Simulation summary

Formula & Symmetry & Case & measured & Theory & Remark & Result \\
\hline
MnNiZn$_2$ & P4/mmm & - & - & DFT (LDA) & - & D(E) averaged from about 0.2 eV below to about 0.2 eV above E$_F$ 0.645 states/eV per atom; average band velocity magnitude at E$_F$ 3.885 10⁵ m/s; spin polarization ratio near the Fermi energy -23.36 %; maximum site-projected spin moment 2.385 μ_B \\
tetragonal perovskite PbTiO$_3$ & - & uniaxially strained by +3.6% along [001] & unstrained PbTiO3 (P4mm): volume 12.63 Å³/atom (diffraction) & DFT-PBEsol & doubtful: it relaxed to a cell whose proportions differ from the given one's by over 8% & mean atomic volume 13 Å3/atom \\
YInAlN$_3$ & P2$_1$ & - & - & SevenNet-l3i5 (machine-learned potential) & - & min. optical phonon freq. at Γ (imag. as negative) 108.2 cm^-1 \\
ScInN2 & C2/m & +1% biaxial strain in the (001) plane & - & DFT-PBEsol & - & mean atomic volume 12 Å3/atom \\